QSGW run on ZnBeGe2N4 (Pc) finished: minimum direct band gap (QSGW) = 5.02 eV
QSGW run on Zn2Mo3O8 (P63mc) finished: minimum direct band gap (QSGW) = 3.51 eV [measured: smallest direct gap 1.9 eV (single crystal, photoelectrochemical photocurrent spectrum)]
QSGW run on TlPt2Se3 (P-3m1, No. 164) finished: minimum direct band gap (QSGW) = 0.99 eV
QSGW run on Mg2CdTe3 (Cc, No. 9) finished: minimum direct band gap (QSGW) = 3.68 eV
QSGW run on wollastonite (CaSiO3) (P-1, No. 2) finished: minimum direct band gap (QSGW) = 9.83 eV
QSGW run on AgAl3P2Te2 (P-4m2, No. 115) finished: minimum direct band gap (QSGW) = 2.19 eV
QSGW run on Ca2Bi2Se5 (P-3m1) finished: minimum direct band gap (QSGW) = 1.74 eV
QSGW run on Rb2CuTaS4 (Fddd, No. 70) finished: minimum direct band gap (QSGW) = 4.71 eV